## CuAl2-type iron digermanide, Ni incorporated on the Ge sublattice (Ni$_\text{Ge}$), 1 out of 16
PBEsol+DMFT results
largest lasting moment of a d shell in the paramagnet: 1.022 μB
largest instantaneous moment of a d shell: 1.934 μB

## monoclinic K$_2$MgGeS$_4$(100) surface [C2], 3.5 Å thick
HSE06 results
electron affinity: 3.0 eV

## tolovkite (IrSbS), (001) slab, 9.0 Å thick
r2SCAN results
calculated band gap: 0.4 eV

## orthorhombic CoNiSi(110) surface [Pnma], 4.4 Å thick
vdW-DF-cx results
density of states within about 0.2 eV of the Fermi level: 1.058 states/eV per atom
spin polarisation near the Fermi level: -39.11 %
largest spin moment on one atom: 1.143 μB

## tetragonal BaAg$_2$GaSn(100) surface [P4/nmm], 9.5 Å thick
r2SCAN results
mean distance to the nearest neighbour: 2.840 Å
distance between the film's outermost nuclei: 7.312 Å
shortest distance between two atoms: 2.597 Å

## Ga7As2Sb5 [Cm], neutral Sb vacancy (site 1 of 5), 42-atom cell
r2SCAN results
largest shift of a host atom: 2.958 Å

## tetragonal TiPd$_3$Zn$_2$(101) surface [P4/mmm], 11.0 Å thick
r2SCAN+D3(BJ)-ATM results
work function: 4.2 eV

## orthorhombic Ti$_5$Al$_{11}$ [Pmm2]
PBEsol results
density of states within about 0.4 eV of the Fermi level: 0.689 states/eV per atom

## monoclinic Au$_2$Cu$_3$InSn$_6$ [Cm], neutral missing Sn atom (v$_\text{Sn}$) (next to 2 Au, 3 Cu, 1 In and 3 Sn), 36-atom host supercell
BEEF-vdW results
density of states within about 0.4 eV of the Fermi level: 0.391 states/eV per atom

## CsCl-type ZrZn, Ga incorporated on the Zn sublattice (Ga$_\text{Zn}$), 1 out of 16
SG4 results
remark: doubtful: it includes the strain energy of another functional's geometry
substitution energy: -0.6 eV

## Ca2Y3S6 [C2/m], neutral Ca-on-Y antisite (site 1 of 2), 33-atom cell
PBEsol results
density of states within about 0.4 eV of the Fermi level: 0.186 states/eV per atom

## WMn2 [P63/mmc], Mg substituting for Mn (site 1 of 2), 1 in 24
PBEsol results
density of states within about 0.4 eV of the Fermi level: 1.258 states/eV per atom

## triclinic Y$_2$Ag$_2$S$_2$TeSe [P1]
MS0 results
electron effective mass: 0.38 m_e

## LaY3LuP5 [Cm, no. 8]
r2SCAN results
mean distance from Y to its 6 nearest neighbours: 2.863 Å
mean distance from La to its 6 nearest neighbours: 2.918 Å

## monoclinic K$_2$NaInBr$_4$ [P2/m], Ca incorporated on the Na sublattice (Ca$_\text{Na}$), 1 out of 4
r2SCAN results
lattice constant a: 7.691 Å
lattice constant b: 4.565 Å
lattice constant c: 8.349 Å
mean distance from the doped site to its 6 nearest neighbours: 2.944 Å
change in volume per atom: 1.256 %

## Ta$_2$Pt$_4$Ni$_3$, (001) thin film, ca. 8 Å thick, in the ordered crystal's own setting, outermost Ni sites occupied by Ru
PBEsol results
work function: 4.6 eV

## tetragonal BaGa$_3$Si [I4mm], neutral Ga antisite on the Si site (Ga$_\text{Si}$), 45-atom host supercell
r2SCAN results
mean outward shift of the defect site's first shell of neighbours: 0.021 Å
largest shift of a host atom: 0.034 Å

## rhombohedral Sb$_2$STe$_2$ [R$\bar{3}$m]
r2SCAN+rVV10 results
remark: doubtful: the gap is so narrow that the bands may be inverted
hole mass (harmonic mean over directions): 0.102 m_e

## hexagonal cadmium(II) telluride
r2SCAN results
volume: 35 Å³/atom
experiment: CdTe (F-43m): volume 34.01 Å³/atom (diffraction)

## orthorhombic CaTi$_2$N$_3$ [Immm]
PBEsol results
formation energy: -1.7 eV/atom

## Zr2ScPt3Zn3 [Amm2]
r2SCAN results
calculated band gap: 0.0 eV

## BaMnWO6 [P312]
WC results
largest spin moment on one atom: 2.671 μB

## orthorhombic Sr$_2$PtH$_6$(110) surface [Cmce], 10.3 Å thick
HSE06 results
electron affinity: 1.6 eV

## rhombohedral Nb$_6$Zn$_7$ [R$\bar{3}$m], Ta incorporated on the Nb sublattice (Ta$_\text{Nb}$) (15-fold site), 1 out of 24
PBEsol results
substitution energy: 0.0 eV